First-principles data

PBE run on Ga6PNAs3Sb in Cm, +1% biaxial strain in the (010) plane finished: lattice constant a = 17.30 Å, lattice constant b = 3.930 Å, lattice constant c = 8.018 Å, density = 5.071 g/cm³, mean distance to the nearest neighbour = 2.336 Å, shortest distance from As to its first shell of neighbours = 2.431 Å
PBEsol run on tetragonal PbTiO3 in P4mm finished: lattice constant a = 3.874 Å, lattice constant c = 4.197 Å, density = 7.989 g/cm³, mean distance to the nearest neighbour = 1.998 Å [expt.: a = 3.904, c = 4.151 Å (tetragonal), density = 7.9 g/cm³ (single crystal)]
PBE run on tetragonal calcium titanium trioxide finished: lattice constant a = 5.409 Å, lattice constant c = 7.829 Å, density = 3.942 g/cm³, mean distance to the nearest neighbour = 2.057 Å, shortest distance from Ti to its first shell of neighbours = 1.957 Å, longest distance from Ti to its first shell of neighbours = 1.965 Å [expt.: a = 5.498, c = 7.783 Å (298 K, diffraction); CaTiO3 (Pnma): density = 4.1 g/cm³ (293 K)]
LDA run on Ca₂TaHfO₆ in P4/mmm, at 2.5 GPa finished: lattice constant a = 5.625 Å, lattice constant c = 3.978 Å, density = 7.066 g/cm³, mean distance to the nearest neighbour = 2.141 Å, mean distance from the Hf site to its 6 nearest neighbours = 2.006 Å
PBEsol run on Zn₂SeTe in P2, (100) in-plane biaxial strain of -1.2% finished: lattice constant a = 7.183 Å, lattice constant b = 4.058 Å, lattice constant c = 9.164 Å, density = 6.291 g/cm³, mean distance to the nearest neighbour = 2.506 Å, shortest distance from Te to its first shell of neighbours = 2.608 Å
PBEsol run on ScInGa₂O₆ in R3 finished: lattice constant a = 5.218 Å, lattice constant c = 13.91 Å, density = 6.001 g/cm³, mean distance to the nearest neighbour = 2.005 Å
PBEsol run on GePb₅C₅Sn in Cm, (001) in-plane biaxial strain of +2% finished: lattice constant a = 6.770 Å, lattice constant b = 11.71 Å, lattice constant c = 6.561 Å, density = 8.740 g/cm³, mean distance to the nearest neighbour = 2.301 Å, shortest distance from Ge to its first shell of neighbours = 2.570 Å
LDA run on SrCaZr₂O₆ in Imm2, at 10 GPa finished: lattice constant a = 5.607 Å, lattice constant b = 7.830 Å, lattice constant c = 5.630 Å, density = 5.457 g/cm³, mean distance to the nearest neighbour = 2.094 Å, shortest distance from O to its first shell of neighbours = 2.037 Å
PBE+U run on V₂GeO₅ in Cmc2₁ finished: lattice constant a = 14.34 Å, lattice constant b = 4.988 Å, lattice constant c = 5.038 Å
r2SCAN run on TiSi3O8 in P3, at 1.5 GPa finished: lattice constant a = 5.063 Å, lattice constant c = 8.889 Å, density = 2.188 g/cm³, mean distance to the nearest neighbour = 1.625 Å
PBE run on ScInAl₂O₆ in R3, uniaxial strain ∥ [0001]: -4.5% finished: lattice constant a = 5.196 Å, lattice constant c = 12.83 Å, density = 5.144 g/cm³, mean distance to the nearest neighbour = 1.934 Å, shortest distance from Al to its first shell of neighbours = 1.887 Å, longest distance from Al to its first shell of neighbours = 1.974 Å
PBE run on Ga₂Al₃P₃As₂ in Cm finished: lattice constant a = 13.12 Å, lattice constant b = 3.960 Å, lattice constant c = 9.697 Å, density = 3.509 g/cm³, mean distance to the nearest neighbour = 2.406 Å, β of the conventional cell = 119.6 °